Calculated properties

| formula | symmetry | theory | mean atomic volume [A^3/atom] | measured |
|---|---|---|---|---|
| Sb3As | R3m | AM05 | 28.3 | - |
| ordered Mg0.5Cd0.5S | P3m1 | PBEsol | 23.6 | - |
| Cu5Pt2NiCo4 | Pmm2 | EAM (force field) | 11.7 | - |
| Al2O3 | P3_121 | rigid-ion Morse (force field) | 9.5 | Al2O3 (R-3c): volume 8.50 Å³/atom (diffraction) |
| VSc5ZrTe2 | Amm2 | PET-MAD-S 1.6 (machine-learned potential) | 22.5 | - |
| GaIn2SeS3 | P3m1 | rev-vdW-DF2 | 25.2 | - |
| ordered Na0.5Li0.5H2OCl | Cmcm | PBE | 13.1 | - |
| HgNa2SI | P4/mmm | WC | 29.8 | - |
| Al4As3P | P-43m | LAK | 22.8 | - |
| ordered Si1.5Ge0.5N2O | P1 | PBE | 12.7 | - |
| BiYO3 | P3m1 | PBE | 14.8 | - |
| Fe8W2MoTi | P3m1 | LDA | 11.4 | - |
| ordered CdS0.5Se0.5 | P3m1 | PBE+D3(BJ) | 27.2 | - |
| C15 Ru2La | - | PET-OMat-S (machine-learned potential) | 19.1 | volume 19.05 Å³/atom (diffraction) |
| WGeSi | Cm | PBEsol | 14.2 | - |
| theta-TaN | - | PBE | 10.9 | volume 10.78 Å³/atom (diffraction) |